Calculations on a 2D slab of CdF<sub>2</sub> with PBE yield an E<sub>vac</sub> − E<sub>CBM</sub> of 5.00 eV.
With PBEsol, we obtain for the Na-Mg-Sc compound NaMg4Sc (F-43m, no. 216) (uniaxial [111] strain of -1.2%) a cell volume per atom of 24.5 Å³/atom.
With LDA, we obtain for δ-NW (under uniaxial strain of -1.6% in the [1-100] direction) a cell volume per atom of 9.9 Å³/atom. Measurements on unstrained NW (P-6m2) find a volume of 10.23 Å³/atom (diffraction).
With PBEsol, we obtain for orthorhombic Ag<sub>2</sub>CuSn (No. 31) (10 GPa) a cell volume per atom of 15.6 Å³/atom.
Calculations on rhombohedral C<sub>3</sub>Pb<sub>2</sub>Si<sub>3</sub>Sn<sub>2</sub> (No. 160) with PBE yield a cell volume per atom of 20.1 Å³/atom.
Calculations on HfZr2Al2N5 (R-3m) (on the lattice of HfZr2V2N5) with WC yield an electronic density of states near the Fermi level (within about 0.2 eV) of 0.237 states/eV per atom.
With LDA, we obtain for tetragonal OZn (No. 123) (biaxial ε<sub>∥</sub> = -1.2%, (001) plane) (remark: doubtful) a mean in-plane stress (negative in compression) of -7.771 GPa.
Calculations on trigonal AgI<sub>2</sub>K (No. 164) with PET-MAD-S 1.6 (machine-learned potential) yield a heat of formation of -1.08 eV/atom.
Calculations on hexagonal Nb<sub>4</sub>Se<sub>8</sub>V (No. 194) (2 GPa) with r2SCAN yield a cell volume per atom of 20.2 Å³/atom.
Calculations on hexagonal BCo<sub>3</sub>GdRu (No. 191) with PBE+U yield a magnetic moment of 0.94 μB/atom.
Calculations on Pb2ScSbO6 (Amm2) with r2SCAN (remark: without LO-TO splitting) yield a highest phonon wavenumber at q = 0 (without LO–TO splitting) of 727 cm-1.
Calculations on Bi3Se4 (R-3m) (+0.8% uniaxial strain along [11-20]) with PBE+D3(BJ) yield a unit-cell edge length c of 37.00 Å, a density of 7.912 g cm⁻³, a mean NN distance of 2.899 Å, a distance from bismuth to the closest atom in its first coordination shell of 2.849 Å, a longest Bi–neighbour distance in the first coordination sphere of 3.153 Å and a mean transverse normal strain of -0.461 %. As measured, unstrained Bi3Se4 (rhombohedral, related to tetradymite, R-3m) has a = 4.23, c = 40.5 Å (hexagonal axes, electron diffraction).
With PBE+D3(BJ), we obtain for orthorhombic CdCl<sub>2</sub>O<sub>2</sub>Ti (No. 25) (remark: doubtful) a hole conductivity effective mass (directional harmonic mean) of 1.306 mₑ.
With r2SCAN, we obtain for orthorhombic CGeSi (No. 44) an electronic density of states near the Fermi level (within about 0.2 eV) of 0.059 states/eV per atom.
Calculations on orthorhombic ordered InSe<sub>0.5</sub>S<sub>0.5</sub> (No. 31) with PBE yield a polycrystalline transverse sound velocity of 1.668 km s⁻¹ and a Debye temperature Θ<sub>D</sub> from the average sound velocity of 181.2 K.
With PET-MAD-S 1.6 (machine-learned potential), we obtain for B11 TiAg (P4/nmm) (-0.75% uniaxial strain along [100]) a cell volume per atom of 17.2 Å³/atom. Measurements on unstrained TiAg (P4/mmm) find a volume of 17.17 Å³/atom (diffraction).
With LDA (VWN), we obtain for tetragonal CuLaOSe (No. 129) (biaxial ε<sub>∥</sub> = -1%, (110) plane) an electron effective mass of 0.55 mₑ.
With GW (G₀W₀@LDA), we obtain for cubic SrTiO3 (Pm-3m) a calculated E<sub>gap</sub> of 3.28 eV. As measured, SrTiO3 (Pm-3m) has a band gap of 3.2 eV (bulk).
With PBEsol, we obtain for trigonal GeN<sub>2</sub>Zn (No. 156) (with the lattice vectors of ZnSiN<sub>2</sub>) a lowest zone-center optical phonon frequency (negative if imaginary) of 103.7 cm-1.
With PBEsol, we obtain for antifluorite K<sub>2</sub>Te a cell volume per atom of 44.3 Å³/atom. Experimentally, it has a volume of 45.15 Å³/atom (diffraction).
Calculations on B2 CoFe (No. 221) (1.5 GPa) with LDA (remark: without LO-TO splitting) yield a highest phonon wavenumber at q = 0 (without LO–TO splitting) of 239 cm-1.
With PBE+D3(BJ), we obtain for MoSi2-type AlAu<sub>2</sub> an electronic density of states near the Fermi level (within about 0.2 eV) of 0.232 states/eV per atom and an average Fermi velocity of 11.72 10⁵ m/s.
Calculations on RuIr (P4/mmm) (+0.75% biaxial strain in the (001) plane) with MACE-MPA-0 (machine-learned potential) (remark: without LO-TO splitting) yield a highest phonon wavenumber at q = 0 (without LO–TO splitting) of 133 cm-1.
Calculations on In (Fm-3m) with PBEsol+SOC yield an electronic density of states near the Fermi level (within about 0.2 eV) of 0.462 states/eV per atom and an average Fermi velocity of 14.05 10⁵ m/s.
Calculations on tetragonal CrGaMn<sub>2</sub>N (No. 123) (biaxial ε<sub>∥</sub> = -3%, (001) plane) with PET-OMat-S (machine-learned potential) yield a ΔE vs. the undeformed cell of 23.83 meV/atom and a mean in-plane stress (negative in compression) of -13.17 GPa.
Calculations on rhombohedral NaNbO<sub>3</sub> (No. 160) with GW (G₀W₀@LDA) yield a calculated E<sub>gap</sub> of 4.06 eV. In the lab, NaNbO3 (Pbcm) shows a band gap of 3.78 eV (295 K, spectroscopic ellipsometry).
With PBEsol, we obtain for HfTiGe2Si2 (F222) (-3% uniaxial strain along [100]) a longest Ge–neighbour distance in the first coordination sphere of 2.907 Å and a mean transverse normal strain of 0.590 %.
With Stillinger-Weber (force field), we obtain for trigonal HgSeTe<sub>2</sub>Zn<sub>2</sub> (No. 156) a cell volume per atom of 27.9 Å³/atom.
With r2SCAN, we obtain for tetragonal ordered NaTa<sub>0.5</sub>Nb<sub>0.5</sub>O<sub>3</sub> (No. 123) (shear strain of +3.38% between the [001] and [100] directions) a calculated direct band gap of 2.478 eV.
Calculations on trigonal ordered NbS<sub>0.5</sub>Se<sub>0.5</sub>Te (No. 156) with PBE+D3(BJ) yield a cell volume per atom of 22.8 Å³/atom.
Calculations on CoHf2O5 (Cmcm) with r2SCAN yield a magnetic moment of 0.38 μB/atom.
With rev-vdW-DF2, we obtain for hexagonal MoReS<sub>2</sub>Se<sub>2</sub> (No. 187) (+1.5% uniaxial deformation along [11-20], cell otherwise fixed) an electronic density of states near the Fermi level (within about 0.2 eV) of 0.424 states/eV per atom.